Comparing methods with experiment: Néel temperature

Sr2FeO3Cl (P4/nmm). Calculations give 349 K with r2SCAN meta-GGA. In the lab it is 311 K (roughly, by Mössbauer spectroscopy, on a powder).

K2NiF4 (I4/mmm). Calculations give 79 K with r2SCAN+U fit to orders, Monte Carlo, 78 K with r2SCAN+U and 121 K with r2SCAN linear response, Monte Carlo. In the lab it is 97.1 K (neutron diffraction) and 98.7 K (specific heat).

Ca3ZnMnO6 (R-3c). Calculations give 16 K with r2SCAN+U. In the lab it is 25 K (by susceptibility and heat capacity, on a polycrystal).

trirutile V2WO6. Calculations give 143 K with r2SCAN+U. Measurements give 117 K (trirutile).

GdPdBi (F-43m). Calculations give 16 K with r2SCAN+rVV10. Experiment gives 13.2 K (from the heat capacity and magnetisation, on a single crystal).

infinite-layer SrFeO2. Calculations give 347 K with r2SCAN+U fit to orders, Monte Carlo, 430 K with r2SCAN meta-GGA and 431 K with r2SCAN linear response, Monte Carlo. Experiment gives 473 K (by neutron diffraction and Mössbauer spectroscopy, on a powder).

Rb2MnCl4 (I4/mmm). Calculations give 43 K with r2SCAN+U fit to orders, Monte Carlo, 49 K with r2SCAN+U+rVV10 fit to orders, Monte Carlo and 49 K with r2SCAN+U+rVV10. Experiment gives 55 K.

perovskite TlCrO3. Calculations give 59 K with r2SCAN+U. In the lab it is 89 K (by magnetic susceptibility and heat capacity).